First-principles data

r2SCAN50 gives cubic ordered GaP0.75As0.25 (P-43m, cubic) (constrained to the Ga4P3Sb lattice) a calculated lowest direct bandgap of 3.972 eV.

HSE06 gives MgCdHgZnS4 (Pm) a calculated lowest direct bandgap of 2.239 eV.

HSE06 predicts that HfO2 (P42/nmc) (+1% uniaxial strain along [110]) has a calculated lowest direct bandgap of 6.344 eV. As measured, unstrained HfO2 (phase not stated) has a smallest direct gap of 5.9 eV.

PBEsol gives tetragonal GaK4Br5 (I4, tetragonal) (under biaxial strain of +3% in the (001) plane, other dimensions fixed) a calculated lowest direct bandgap of 3.401 eV.

r2SCAN predicts that β-hafnium molybdate (+1% isotropic strain within the (001) plane) has a calculated lowest direct bandgap of 3.387 eV.

HSE06+D3 predicts that monoclinic Cl (chlorine) (P21/c, monoclinic) (at a pressure of 3 GPa) has a calculated lowest direct bandgap of 4.080 eV.

PBE0 gives gurimite (barium orthovanadate) (-1.5% axial strain in the [1-100] direction) a calculated lowest direct bandgap of 6.335 eV. In the lab, unstrained Ba3V2O8 (R-3m) shows a band gap of 3.57 eV (powder, UV-vis diffuse reflectance).

DD-r2SCANH gives tetragonal SnMgNa2Se4 (I-4, tetragonal) (at a pressure of 1 GPa) a calculated lowest direct bandgap of 3.537 eV.

HSE06 gives orthorhombic Zn2BeSSe2 (Imm2, orthorhombic) a calculated lowest direct bandgap of 3.202 eV.

r2SCANh gives tetragonal ordered BaSe0.5Te0.5 (P4/mmm, tetragonal) a calculated lowest direct bandgap of 2.624 eV.

HISS+SOC gives orthorhombic Li2GeSe2Te (Imm2, orthorhombic) (+3% isotropic strain within the (001) plane) a calculated lowest direct bandgap of 1.970 eV.

r2SCANh predicts that powellite (calcium molybdate) (-0.5% isotropic strain within the (110) plane) has a calculated lowest direct bandgap of 4.800 eV. In experiments on unstrained CaMoO4 (tetragonal scheelite, I41/a), the band gap is 4.5 eV (single crystal, optical absorption).

DD-RSH-CAM gives orthorhombic Li2CsAs (Pmmn, orthorhombic) a calculated lowest direct bandgap of 1.776 eV.

HISS+SOC gives HfPt3S8 (P-3m1) (+3% biaxial strain in the (0001) plane) a calculated lowest direct bandgap of 1.999 eV.

LDA gives triclinic VKOBr3Cl (P1, triclinic) (+1.5% isotropic strain within the (001) plane) a calculated lowest direct bandgap of 0.730 eV.

HSE06 gives Ba3Sn2O7 (Cmmm) (+2% biaxial strain in the (001) plane) a calculated lowest direct bandgap of 3.431 eV.